Sc2O2ICl in P4mm; r²SCAN+D4; volume 18.7 Å³ per atom
potassium indium bromide (K2InBr3) in Cmcm; HSE06; calculated band gap 2.15 eV
yttrium platinum germanide (YPtGe2) in Immm; r2SCAN; volume 19.3 Å³ per atom
strontium gold silicide (SrAuSi) in P63/mmc; r2SCAN; size of the spin polarisation at Fermi level 41 %
HgI2O6 in Pc; a learned potential, harmonic, on a structure that the potential relaxed and DFT didn't; lowest optical phonon at Γ (negative if imaginary) by a learned potential -35 cm⁻¹; highest phonon at Γ without the LO shift by a learned potential 831 cm⁻¹; lowest phonon among the waves that double the cell (negative if imaginary) by a learned potential -30 cm⁻¹; most imaginary phonon (negative, or 0 if there is none) by a learned potential -35 cm⁻¹; top of the phonon spectrum by a learned potential 849 cm⁻¹
calcium ruthenium germanide (CaRuGe) in P4/nmm; r2SCAN; phonon-limited resistivity at 300 K along the best direction in r2SCAN 34.83 μΩ cm; ratio of the highest to the lowest resistivity by direction in r2SCAN 5.49; phonon-limited resistivity at 77 K by Ziman's formula in r2SCAN 7.61 μΩ cm; rise of the phonon-limited resistivity with temperature at 300 K in r2SCAN 0.36 % per K; Drude lifetime of the electrons at 300 K in r2SCAN 21.4 fs; plasma energy in r2SCAN 2.19 eV
silver copper gallium oxide (Ag2Cu2Ga6O9) in P21/m, wavelength: 808, thickness: 10; r2SCAN; least plasma energy over polarisations 0.09 eV; ratio of the second-greatest to the greatest of the three principal plasma energies 0.95; width of the clear window above the lowest plasmon 0.00 eV; reflectance at 808 nm 77 %; plasmonic quality −ε1/ε2 at 808 nm 0.85; lightness L* 57
Ga2SiO5 in P21/m; r2SCAN; static permittivity 7.7
KIO2F2 in P-421m; r2SCAN; net moment 0.00 μB per atom
KBiOCl2 in Cmcm; r2SCAN; energy of formation -1.38 eV per atom
Ca2H2Br in P-3m1; anisotropic Eliashberg theory in r²SCAN; superconducting temperature by anisotropic Eliashberg theory in r2SCAN 0.5 K
silver oxide (Ag16O5) in P-42m; r²SCAN, from the Fermi surface; mean plasma frequency 1.85 eV
Cs3BaF5 in P-6m2; r2SCAN; density 4.84 g/cm³; energy above competing phases 59 meV/atom; cohesive energy 4.18 eV/atom
cesium lead fluoride (Cs3Pb2F7) in Cmc21; r2SCAN; largest piezoelectric shear coefficient 64.9 pC/N; largest coupling of a shear thickness vibration 23.1 %
KZnP in P63/mmc; r2SCAN; energy of formation -0.59 eV per atom
NbO4Cl in Pnc2; r²SCAN+rVV10; energy of formation -1.53 eV per atom
LaHgI3Br2 in Pm; r²SCAN+rVV10; net moment 0.00 μB per atom
La-Zn-Sn compound LaZnSn in P-6m2; r2SCAN; volume 26.4 Å³ per atom
Yb-Ga-Al compound YbGa2Al2 in I4/mmm; r2SCAN; volume 19.0 Å³ per atom
calcite-type indium(III) borate in R-3c; HSE06; calculated band gap 4.71 eV [measured: band gap = 5.4 eV (powder)]
zinc antimonide (ZnSb2) in C2221; r²SCAN+rVV10; energy of formation 0.00 eV per atom
rubidium lead mercury bromide (Rb2PbHgBr6) in Fm-3m; r²SCAN+rVV10; density-of-states mass of the electrons 0.58 mₑ; electron mass in the lightest direction 0.23 mₑ; electron mass in the heaviest direction 0.23 mₑ; electrons' distance to the next band at their edge 3.89 eV; density-of-states mass of the holes 1.38 mₑ; hole mass in the lightest direction 0.44 mₑ
tetragonal perovskite strontium tantalum oxynitride; HSE06; net moment 0.00 μB per atom
antifluorite rubidium(I) oxide; r2SCAN; net moment 0.00 μB per atom